First-principles data

Ge2PbC3 in P3m1 by r2SCAN -> mass per unit volume 7.454 g/cm^3, average nearest-neighbor distance 1.907 Å, length of lattice vector a 3.395 Å, c-axis length 8.672 Å, Pb-site bond length averaged over the 4 nearest neighbours 2.240 Å
NbWCr2N2 in P4mm by PBE -> mass per unit volume 10.30 g/cm^3, average nearest-neighbor distance 2.064 Å
HfPtSn in F-43m by PBE -> mass per unit volume 12.55 g/cm^3, average nearest-neighbor distance 2.766 Å, length of lattice vector a 6.387 Å, Hf-site bond length averaged over the 4 nearest neighbours 2.766 Å; vs measured: a = 6.31 Å (diffraction)
Sn2Al5 in I4/mmm by PBEsol -> mass per unit volume 4.530 g/cm^3, average nearest-neighbor distance 2.915 Å, length of lattice vector a 3.025 Å, c-axis length 29.83 Å, Sn-site bond length averaged over the 12 nearest neighbours 3.117 Å
NbMoSSe3 in P3m1 by PBE+D3(BJ) -> mass per unit volume 6.419 g/cm^3, average nearest-neighbor distance 2.515 Å, length of lattice vector a 3.319 Å, c-axis length 12.41 Å, Nb-site bond length averaged over the 6 nearest neighbours 2.520 Å
CdZnS2 in P3m1 by PBEsol -> mass per unit volume 4.587 g/cm^3, average nearest-neighbor distance 2.372 Å, length of lattice vector a 3.935 Å, c-axis length 6.529 Å, S-site bond length averaged over the 4 nearest neighbours 2.426 Å
BaSrPd4Sb4 in C2/m by PBE -> mass per unit volume 7.574 g/cm^3, average nearest-neighbor distance 2.823 Å, length of lattice vector a 12.06 Å, unit cell dimension b 4.734 Å, c-axis length 9.668 Å, β angle of the conventional unit cell 115.3 degrees
Ti3Al4 in C2/m by PBEsol -> mass per unit volume 3.756 g/cm^3, average nearest-neighbor distance 2.705 Å, length of lattice vector a 9.450 Å, unit cell dimension b 4.192 Å, c-axis length 5.614 Å, β angle of the conventional unit cell 90.34 degrees